mercury indium tantalum oxide Hg2InTaO6 (No. 148); r²SCAN+rVV10; V/N 12.7 Å³/atom
Fe2CoNi (P4/mmm); r2SCAN; V/N 11.4 Å³/atom
BiCdO2Cl (P21/m); r²SCAN+rVV10; V/N 19.0 Å³/atom [observed: volume = 18.65 Å³/atom (293 K, diffraction)]
Sm2Mo2C3 (C2/m); r2SCAN; V/N 15.5 Å³/atom
Cu4La4O4Se3S (No. 99); r2SCAN; V/N 17.8 Å³/atom
intermetallic SrTbAl4 (No. 44); r2SCAN; V/N 23.0 Å³/atom
Ba3KIO7 (No. 160), spin polarization neglected; r²SCAN+rVV10; V/N 21.5 Å³/atom
calcium germanide CaGe (No. 62); r2SCAN; V/N 24.6 Å³/atom
lanthanum nickel gallium germanide LaNiGaGe (No. 63); LDA; V/N 18.4 Å³/atom
actinium platinum silicide AcPt2Si2 (No. 12); r2SCAN; V/N 19.5 Å³/atom
intermetallic AgBe71 (No. 189); PBEsol; V/N 8.0 Å³/atom
LiTiBi (P4/nmm); r²SCAN+rVV10; V/N 21.8 Å³/atom
barium gold germanide BaAuGe (No. 194); PBE; V/N 28.8 Å³/atom
AlSrH4I (No. 2); r2SCAN; V/N 20.6 Å³/atom
calcium ruthenium silicide CaRuSi (No. 129); r²SCAN+rVV10; V/N 19.8 Å³/atom
intermetallic HfIr2Pt (No. 164); r2SCAN; V/N 15.5 Å³/atom
calcium beryllium oxide CaBeO2 (No. 152); r²SCAN+rVV10; V/N 10.4 Å³/atom
intermetallic LaIr5 (No. 191); r²SCAN+rVV10; V/N 17.6 Å³/atom [observed: volume = 17.68 Å³/atom (diffraction)]
intermetallic UPb3 (No. 221); r2SCAN; V/N 28.7 Å³/atom [observed: volume = 27.36 Å³/atom (diffraction)]
VCo (P4/mmm); PBE; V/N 11.7 Å³/atom
barium molybdenum rhenium phosphide Ba2Mo3ReP4 (No. 132); PBE; V/N 20.9 Å³/atom
Heusler ScNi2Sn (Fm-3m); r2SCAN; V/N 15.0 Å³/atom [observed: volume = 15.10 Å³/atom (diffraction)]
antiperovskite Sc3InN (Pm-3m); r²SCAN+rVV10; V/N 17.5 Å³/atom [observed: volume = 17.60 Å³/atom (diffraction)]
Ir5Mg2B2Sb (No. 127); PBEsol; V/N 13.7 Å³/atom
GeSe (P-3m1); r²SCAN+D4; V/N 29.3 Å³/atom [observed: GeSe (Pnma): volume = 22.57 Å³/atom (diffraction)]
lanthanum rhodium boride LaRh3B2 (No. 191); PBE; V/N 13.8 Å³/atom [observed: volume = 13.63 Å³/atom (diffraction)]
YOAt (No. 166); HSE06+D3; V/N 23.3 Å³/atom
SrSi2O5 (No. 31); r2SCAN; V/N 13.9 Å³/atom
intermetallic Tm5Pd2Tl (No. 140); r2SCAN; V/N 24.5 Å³/atom
ThCr2Si2-type Ir2YSi2; r2SCAN; V/N 16.4 Å³/atom [observed: Ir2YSi2 (P4/nmm): volume = 16.12 Å³/atom (293 K, diffraction)]
GaTlSiTe4 (No. 82); r2SCAN; V/N 35.8 Å³/atom
intermetallic BaY2IrPt (No. 59); r²SCAN+rVV10; V/N 28.7 Å³/atom